- calcium metaniobate (space group #12), neutral oxygen vacancy defect (site 1 of 3), periodic cell with 36 atoms: HSE06 calculated largest eigenvalue gap in the neighborhood of the Fermi level 3.773 eV, calculated electronic gap between occupied and empty levels 1.471 eV
- orthorhombic vanadium pentoxide (space group #59), germanium atom occupying an oxygen lattice site (1-fold site), 1 out of 20: HSE06 (remark: doubtful) calculated largest eigenvalue gap in the neighborhood of the Fermi level 0.729 eV [observed: undoped V2O5 (layered bulk V2O5, Pmmn): optical gap 2.35 eV (optical measurement from earlier literature)]
- ordered In0.125Ga0.25Al0.625N (space group #25), neutral gallium-on-aluminum antisite defect (site 4 of 4), periodic cell with 32 atoms: RS-DDH calculated largest eigenvalue gap in the neighborhood of the Fermi level 3.356 eV, calculated electronic gap between occupied and empty levels 3.356 eV
- wurtzite gallium arsenide, hafnium atom occupying a gallium lattice site, doped with 12.5% hafnium: HSE06 calculated largest eigenvalue gap in the neighborhood of the Fermi level 1.474 eV, calculated electronic gap between occupied and empty levels 0.000 eV [observed: undoped GaAs (phase not stated): band gap 1.42 eV (crystalline material)]
- WMoS2Te2, sheet: HISS calculated largest eigenvalue gap in the neighborhood of the Fermi level 1.610 eV, calculated electronic gap between occupied and empty levels 1.610 eV
- ordered Ga0.75Al0.25P0.25As0.75 (space group #7): LAK calculated largest eigenvalue gap in the neighborhood of the Fermi level 0.429 eV, calculated electronic gap between occupied and empty levels 0.429 eV
- Ag2BeS4Si (space group #82), germanium atom occupying a silicon lattice site, 1 out of 5: HSE06 calculated largest eigenvalue gap in the neighborhood of the Fermi level 3.170 eV, calculated electronic gap between occupied and empty levels 3.170 eV
- LN-type zinc metatitanate, platinum atom occupying a zinc lattice site, 1 out of 8: HISS+SOC calculated largest eigenvalue gap in the neighborhood of the Fermi level 3.090 eV, calculated electronic gap between occupied and empty levels 3.090 eV [observed: undoped ZnTiO3 (R-3): band gap 3.1 eV]
- hafnium platinum sulfide HfPt3S8 (space group #12): HSE06+D3(BJ) calculated largest eigenvalue gap in the neighborhood of the Fermi level 1.498 eV, calculated electronic gap between occupied and empty levels 1.498 eV
- LaSe2 (space group C2/m): HSE06 calculated largest eigenvalue gap in the neighborhood of the Fermi level 2.029 eV, calculated electronic gap between occupied and empty levels 2.029 eV [observed: LaSe2 (P21/c): band gap 1.06 eV (film, optical transmission)]
- LiTaCoAl (space group F-43m), neutral Al-on-Ta antisite, 32-atom cell: r²SCAN calculated largest eigenvalue gap in the neighborhood of the Fermi level 1.025 eV, calculated electronic gap between occupied and empty levels 0.000 eV
- magnesium chromium fluoride MgCrF6 (space group #149): HSE12s (remark: doubtful) calculated largest eigenvalue gap in the neighborhood of the Fermi level 3.975 eV
- BrHIY (space group #186): HSEsol calculated largest eigenvalue gap in the neighborhood of the Fermi level 3.929 eV, calculated electronic gap between occupied and empty levels 3.929 eV
- C7Si6Ti (space group #44), germanium atom occupying a silicon lattice site (site 1 of 3), doped with 3.33% germanium: HSE06 calculated largest eigenvalue gap in the neighborhood of the Fermi level 1.992 eV, calculated electronic gap between occupied and empty levels 1.992 eV
- strontium dialuminate (space group #15), hydrogen atom occupying an oxygen lattice site (site 1 of 4), 1 out of 28: PBEsol calculated largest eigenvalue gap in the neighborhood of the Fermi level 4.241 eV, calculated electronic gap between occupied and empty levels 0.000 eV [observed: SrAl4O7 (C2/c): optical gap 5.11 eV (powder, doped with 15% Dy3+, combustion synthesis, UV absorption)]
- Cd4HgS2Se3 (space group P1), P substituting for S (next to 4 Cd), 1 in 6: AK13 calculated largest eigenvalue gap in the neighborhood of the Fermi level 1.549 eV, calculated electronic gap between occupied and empty levels 0.000 eV
- Pb6S2Se3Te (space group #6), germanium atom occupying a lead lattice site (site 5 of 6), 1 out of 12: BLYP calculated largest eigenvalue gap in the neighborhood of the Fermi level 0.699 eV, calculated electronic gap between occupied and empty levels 0.699 eV
- BrCsGeI2 (space group #1): HSE06 calculated largest eigenvalue gap in the neighborhood of the Fermi level 0.843 eV, calculated electronic gap between occupied and empty levels 0.843 eV
- copper zirconium sulfide Cu2ZrS3, neutral copper-on-sulfur antisite defect (next to 3 Cu and 1 Zr) in a sheet, periodic cell with 36 atoms: HISS calculated largest eigenvalue gap in the neighborhood of the Fermi level 1.427 eV, calculated electronic gap between occupied and empty levels 0.736 eV, net spin magnetic moment per cell 1 μ_B, largest atomic spin magnetic moment 0.415 μ_B
- ordered Cd0.25Zn0.75Te (space group #1): GLLB-SC calculated largest eigenvalue gap in the neighborhood of the Fermi level 1.623 eV, calculated electronic gap between occupied and empty levels 1.623 eV
- barium copper oxide BaCu2O4 (space group #88), sulfur atom occupying an oxygen lattice site, 1 out of 16: PBEsol+U calculated largest eigenvalue gap in the neighborhood of the Fermi level 0.550 eV, calculated electronic gap between occupied and empty levels 0.550 eV
- chalcopyrite zinc silicon arsenide (space group #122), tellurium atom occupying an arsenic lattice site, 1 out of 16: WC calculated largest eigenvalue gap in the neighborhood of the Fermi level 0.985 eV, calculated electronic gap between occupied and empty levels 0.000 eV [observed: undoped ZnSiAs2 (chalcopyrite, I-42d): band gap 1.7 eV (298 K)]
- ordered Mg0.75Zn0.25O (space group #8), sodium atom occupying a magnesium lattice site (site 1 of 3), 1 out of 12: DD-PBE0 calculated largest eigenvalue gap in the neighborhood of the Fermi level 3.412 eV, calculated electronic gap between occupied and empty levels 1.474 eV, net spin magnetic moment per cell 1 μ_B, largest atomic spin magnetic moment 0.433 μ_B
- wolframite-type magnesium molybdate, silicon atom occupying a magnesium lattice site, doped with 25% silicon: HSE06 calculated largest eigenvalue gap in the neighborhood of the Fermi level 1.926 eV, calculated electronic gap between occupied and empty levels 1.540 eV, net spin magnetic moment per cell 2 μ_B [observed: MgMoO4 (C2/m): optical gap 4.97 eV (the energy at which the edge's Urbach tails converge, from 100 to 500 K, by optical absorption, on a single crystal)]